Crystal & Space group & Functional & Atomic volume [Å^3/atom] & lab value \\
\hline
delafossite copper aluminum oxide & No. 166 & r2SCAN+U & 10 & volume = 10.04 Å³/atom (diffraction) \\
CrRu3Si3 & Pnma & r2SCAN & 13 & - \\
Ni$_2$P$_2$O$_6$·10H$_2$O & No. 8 & r2SCAN+rVV10 & 8 & - \\
Zr3O & R-3 & r2SCAN & 18 & Zr3O (R-3c): volume = 17.83 Å³/atom (diffraction) \\
germanium selenide (GeSe) & No. 166 & r2SCAN+D4 & 24 & GeSe (Pnma): volume = 22.57 Å³/atom (diffraction) \\
HfTa2O7 & P21/c & r2SCAN+rVV10 & 12 & - \\
Cr$_2$ZnGe & No. 139 & r2SCAN & 14 & - \\
Pt$_2$Se & No. 11 & r2SCAN+rVV10 & 18 & - \\